* GeSb2Te4, nanosheet: r2SCAN meta-GGA (remark: doubtful) conduction band minimum below the vacuum level 4.7 eV
* ordered SnSe0.75S0.25 (Pm-3m, no. 221): GW (G0W0 from PBEsol) (remark: doubtful: the gap is so narrow that the bands may be crossed or inverted) calculated smallest direct gap 0.092 eV; vs experimental value: SnSe0.75S0.25 (alloy, Pnma): band gap = 0.94 eV (300 K)
* L11 NiCu (R-3m, no. 166): DFT (PBE) (remark: doubtful) N(E) within ~0.2 eV of E_F 0.903 states/eV per atom
* HfSnO4 (Cmmm): GW (G0W0 from LDA) calculated smallest direct gap 4.251 eV
* Ta2V3Si (P6_3/mmc, no. 194), +4.5% (0001) biaxial strain: r2SCAN meta-GGA (0001) out-of-plane strain -4.009 %
* Ge2BiSb3Te8 (Pm, no. 6), -2% (001) biaxial strain: rev-vdW-DF2 cell volume per atom 31 Å3/atom
* BaCu2O2 (I4_1/amd, no. 141), -3% (100) biaxial strain: DFT (PBE) m_e* 0.34 m0
* TaPV2O10 (Pm, no. 6): HSE06 hybrid DFT calculated bandgap 2.7 eV